Computed values

Ni [I4/mmm] by DFT-LDA (remark: doubtful) -> magnetic moment 0.5 μB per atom; vs lab value: Ni (Fm-3m): saturation moment per atom = 0.616 μB (near 0 K)
GeInSbSe4 [I-4m2] by DFT (PBEsol) -> density of states within about 0.2 eV of the Fermi level 0.227 states/eV per atom
ScAlN2 [R-3m] by DFT (PBEsol) -> lattice constant a 3.033 Å, lattice constant c 14.70 Å, density 4.252 g/cm³, mean distance to the nearest neighbour 2.111 Å
TiZrPTe2, two-dimensional crystal by DFT (PBE) -> work function 5.0 eV
WMoS4, sheet, -2% uniaxial strain in its plane, at right angles to a shortest lattice vector by DFT (r2SCAN) -> transverse strain in the plane 0.511 %
LuPtBi [P42/mmc] by DFT (PBEsol) -> volume 25 Å³ per atom
gaspéite (NiCO3) by DFT (PBEsol) (remark: without LO-TO splitting) -> highest zone-center phonon 1431 cm⁻¹
HfSnSi2O8 [I-4m2], uniaxial [001] strain of -0.5% by DFT (PBEsol) -> hole mass (harmonic mean over directions) 2.353 m_e, energy relative to the unstrained cell 0.338 meV/atom, uniaxial stress, positive in tension -1.864 GPa
ScInN2 [R-3m] by mBJ -> computed smallest direct gap 3.356 eV
AgCoSnO4 [Imma] by PBE+U -> magnetic moment 0.0 μB per atom
PbGe2 [P-3m1] by DFT-LDA (remark: without LO-TO splitting) -> highest zone-center phonon 256 cm⁻¹
BN [F-43m], uniaxial [111] strain of +1.5% by hybrid DFT (HSE06) -> computed band gap 5.9 eV; vs lab value: unstrained BN (cubic, F-43m): band gap = 6.1 eV
SnGeSTe [R3m] by DFT (r2SCAN) -> hole mass (harmonic mean over directions) 0.310 m_e
PbGa2Te4, two-dimensional crystal by DFT (PBEsol) -> work function 5.0 eV
PbSiGe2 [P3m1] by DFT (PBEsol) -> volume 26 Å³ per atom
SiGe [R-3m], uniaxial [11-20] strain of +2% by DFT (PBE) -> energy relative to the unstrained cell 3.665 meV/atom, uniaxial stress, positive in tension 2.626 GPa
Li2BiNbS6 [R3], cell parameters taken from Li2TaNbS6 by DFT (PBEsol) -> density of states within about 0.2 eV of the Fermi level 0.612 states/eV per atom
GeSiO4 [P321], -2% (0001) biaxial strain by DFT (r2SCAN) -> computed band gap 4.7 eV
TiFePt2Ni4 [Pmmm] by PET-OMat-S (machine-learned potential) -> lowest optical phonon at the zone centre (negative if imaginary) 98.89 cm⁻¹
In2Ga3P5 [R3m] by AM05 -> electron effective mass 0.12 electron masses
Cs2Tl2I3Cl3 [R3m], +0.5% biaxial strain in the (0001) plane by DFT (PBEsol) -> computed band gap 0.6 eV
Al3PAs2 [P3m1] by GFN1-xTB (tight binding) -> volume 22 Å³ per atom
Al [Fm-3m] by TPSS -> volume 16 Å³ per atom; vs lab value: volume = 16.41 Å³/atom (diffraction)
CaMgTa2N4 [I-4m2], -1.5% (001) biaxial strain by PET-OMat-S (machine-learned potential) -> energy relative to the unstrained cell 9.212 meV/atom, mean in-plane stress, positive in tension -9.211 GPa